{"formula": "MnP-type PdGe", "sg": "Pnma", "case": "(001) surface, 12.4 Å film", "xc": "PBE", "work function [eV]": 4.20}
{"formula": "MnReGe₂", "sg": "P2₁, monoclinic", "case": "(001) slab, 9.6 Å film", "xc": "r2SCAN", "remark": "doubtful", "work function [eV]": 4.77}
{"formula": "rock-salt titanium monocarbide", "case": "(001) slab, 6.4 Å film", "xc": "revPBE", "work function [eV]": 4.29, "experiment": "work function = 3.8 eV ((001) face, experiment quoted from Oshima et al.)"}
{"formula": "Pt₂GeSi", "sg": "Pmn2₁, orthorhombic", "case": "(100) slab, 3.6 Å film", "xc": "PBE", "work function [eV]": 4.80}
{"formula": "NiGa₂S₄ (nickel gallium sulfide)", "case": "neutral V_S (4-fold site) in a sheet, 28-atom cell", "xc": "PBE", "remark": "doubtful", "work function [eV]": 5.22}
{"formula": "MoSi2-type Au₂Al", "sg": "I4/mmm, tetragonal", "case": "(001) slab, 8.8 Å film", "xc": "vdW-DF-cx", "work function [eV]": 4.38}
{"formula": "Ni2Si", "sg": "Pnma", "case": "(100) surface, 7.4 Å film", "xc": "PBE", "work function [eV]": 4.74, "experiment": "Ni2Si (Pnma): work function = 4.94 eV"}
{"formula": "Hf₃Sb", "sg": "P6₃/mmc, hexagonal", "case": "(0001) slab, 5.1 Å film", "xc": "PBE+rVV10L", "work function [eV]": 4.09}